First-principles data

When ordered Sn<sub>0.25</sub>Si<sub>0.75</sub> [#42] (+5.4% shear strain between [100] and [001]) is calculated with PBE, the energy relative to the unstrained cell is 8.768 meV/atom and the shear stress is 2.052 GPa.
When Ag<sub>2</sub>B<sub>3</sub> [#194] (on the lattice of Ru2B3) is calculated with revPBE, the theoretical band gap is 0.00 eV.
We ran GW (G0W0 from PBE) on ordered SnS<sub>1.5</sub>Se<sub>0.5</sub> [#156] and found that its theoretical smallest direct gap is 1.922 eV.
We ran AM05 on NiCu7In4 [P-3m1] and found that its volume is 14.3 Å³/atom.
We ran PBE on CoB [Pnma] (at 5 GPa) (remark: doubtful) and found that its density of states within about 0.2 eV of the Fermi level is 0.181 states/eV per atom.
When Ag3CrO3 [P42/mnm] is calculated with PBE+U, the largest spin moment on one atom is 2.920 μB.
When chromium(III) nitride (CrN) [#139] (-3% biaxial strain in the (001) plane) is calculated with CHGNet 0.3.0 (machine-learned potential), the volume is 8.8 Å³/atom. Experiment gives unstrained CrN (Fm-3m) a volume of 8.92 Å³/atom (diffraction).
We ran PW91 on ordered Ge<sub>0.5</sub>Si<sub>0.5</sub>O<sub>2</sub> [#216] (remark: doubtful: it includes the strain energy of another functional's geometry) and found that its energy of formation is -2.16 eV/atom.
When Ge3Si7 [Cm] (-2.4% uniaxial strain along [010], other dimensions held) is calculated with RPBE, the mean electron mass is 0.26 m_e.
When ordered CuGa<sub>0.5</sub>Al<sub>0.5</sub>O<sub>2</sub> [#164] (-1% biaxial strain in the (0001) plane) is calculated with PBEsol, the strain normal to the (0001) plane is 0.384 %.
When In3GaN4 [Pm] (-1% biaxial strain in the (010) plane) is calculated with GFN1-xTB (tight binding), the volume is 15.9 Å³/atom.
We ran PBEsol on Sn<sub>3</sub>S<sub>2</sub>Se [#139] and found that its energy of formation is -0.45 eV/atom.